First-principles data

## Mn2V2CrO8 (space group Cmce)
r²SCAN results
largest atomic spin magnetic moment: 4.460 Bohr magnetons

## Mn$_{2}$AgF$_{6}$ (space group P321, no. 150)
r²SCAN results
largest atomic spin magnetic moment: 4.480 Bohr magnetons

## ilmenite cobalt titanium trioxide
r²SCAN results
largest atomic spin magnetic moment: 2.660 Bohr magnetons
experiment: ordered moment 3.08 μB (for Co, at 1.5 K, by neutron diffraction, on a powder)

## manganous oxide (space group I-4m2, no. 119), +1.5% biaxial strain in the (001) plane
PBE+U results
largest atomic spin magnetic moment: 4.433 Bohr magnetons
experiment: unstrained MnO (phase not stated): ordered moment 4.58 μB (for Mn, type-II antiferromagnetic phase)

## Hf5CrSb9 (space group P4/n)
GGA-PBE results
largest atomic spin magnetic moment: 3.180 Bohr magnetons

## Sc$_{7}$Hf$_{4}$Co$_{4}$ (space group Fm-3m, no. 225)
GGA-PBE results
largest atomic spin magnetic moment: 1.090 Bohr magnetons

## Ce$_{2}$NbVO$_{8}$ (space group I-4, no. 82)
r²SCAN results
largest atomic spin magnetic moment: 0.764 Bohr magnetons

## Mn$_{2}$NiVO$_{6}$ (space group P2$_{1}$/m, no. 11)
r²SCAN results
largest atomic spin magnetic moment: 4.360 Bohr magnetons